1. In₂TlAlSb₄ (#115): DFT (PBE) volume 35.4 Å³/atom
2. Al₂CS (#160), (0001)-plane biaxial strain: -3%: r2SCAN+D3(BJ) calculated smallest direct gap 2.068 eV
3. HfNbCr₂Al₂C₂ (#156): DFT (LDA) density 7.398 g/cm³, mean distance to the nearest neighbour 2.185 Å, lattice constant a 2.989 Å, lattice constant c 13.16 Å, mean distance from the Hf site to its 3 nearest neighbours 2.200 Å
4. Ti₃Pd₃GeSi₂ (#189), (0001)-plane biaxial strain: -2.4%: DFT (PBE) density of states within about 0.2 eV of the Fermi level 0.583 states/eV per atom, energy relative to the unstrained cell 13.34 meV/atom, mean in-plane stress, positive in tension -6.054 GPa
5. La₂ScFeO₆ (#123): DFT (PBE) volume 12.5 Å³/atom
6. antiperovskite Ti₃TlN: DFT (PBE) volume 14.9 Å³/atom
7. vanadyl molybdate (#85), (001)-plane biaxial strain: -2.4%: rev-vdW-DF2 volume 13.0 Å³/atom [experiment: unstrained VMoO5 (P4/n): volume = 13.30 Å³/atom (diffraction)]
8. ZnWO4 (P2/c), -1.5% uniaxial strain along [100]: DFT (LDA) energy relative to the unstrained cell 1.132 meV/atom, uniaxial stress, positive in tension -2.316 GPa